rocksalt zirconium nitride | DFT-PBEsol | near-Fermi-level density of states (DOS, window half-width ≈ 0.2 eV): 0.323 states/eV per atom | average Fermi velocity: 10.43 10⁵ m/s | Hill-averaged shear modulus G_H: 165.1 GPa | Hill Young's modulus E_H: 411.8 GPa | elastic modulus C11: 598.2 GPa | elastic modulus C12: 108.2 GPa; vs experiment: shear modulus 157 GPa (cubic rocksalt), Young's modulus 510 GPa (fcc), C11 471 GPa (rock salt), C12 88 GPa (rock salt)
FeCo4 (I4/mmm) | DFT-PBE | net magnetic moment μ: 1.8 μ_B/atom; vs experiment: Fe0.2Co0.8 (alloy): saturation moment per atom 1.95 μB
MgCd5S3Se3 (P3m1, No. 156) | PET-MAD-S 1.6 (machine-learned potential) | wavenumber of the lowest-lying optical phonon at the Brillouin zone centre (negative if imaginary): 23.22 cm^-1
Ge4SSe2Te (Pm, No. 6), +2% biaxial strain in (001), no Poisson relaxation | r²SCAN+rVV10 | harmonic mean of the directional hole effective masses: 0.463 m₀
TaVN2 (P4/mmm, No. 123) | DFT-PBE | average volume per atom: 10 Å³ per atom
Hf3Ge3N8 (R3, No. 146) | DFT-PBE | average volume per atom: 14 Å³ per atom
anatase hafnium oxide, +1% biaxial strain in (001), no Poisson relaxation | GW (G₀W₀@PBEsol) | calculated energy band gap: 6.3 eV; vs experiment: unstrained HfO2 (phase not stated): band gap 5.68 eV (approximate value)
WMoSe2Te2 (P-6m2, No. 187), biaxially strained by -2.4% in the (0001) plane | DFT (LDA) | average volume per atom: 21 Å³ per atom
ScInN2 (P4/mmm, No. 123) | MACE-MPA-0 (machine-learned potential) | Hill-averaged shear modulus G_H: 115.4 GPa | Hill Young's modulus E_H: 285.4 GPa | elastic modulus C11: 362.9 GPa | elastic modulus C12: 75.88 GPa | elastic modulus C13: 110.8 GPa | elastic modulus C33: 306.9 GPa
NiAl2In (P2/m, No. 10), biaxially strained by +2.4% in the (001) plane | DFT-PBE | maximum distance from In to its first-shell neighbors: 3.127 angstrom | (001) out-of-plane strain: -1.333 %
GeBi4Te7 (P-3m1), +6.75% shear strain between [11-20] and [1-100] | DFT-HSE06 (remark: doubtful: the step to a band edge, which was taken from another method's bands, may not hold here) | calculated energy band gap: 0.4 eV; vs experiment: unstrained GeBi4Te7 (layered, alternating Bi2Te3 quintuple and GeBi2Te4 septuple layers, PbBi4Te7 type, P-3m1): band gap 0.17 eV (single crystal, 23 K, ARPES)
Ag5NiSn2 (Pmm2, No. 25) | PET-OMat-S (machine-learned potential) | wavenumber of the lowest-lying optical phonon at the Brillouin zone centre (negative if imaginary): 12.50 cm^-1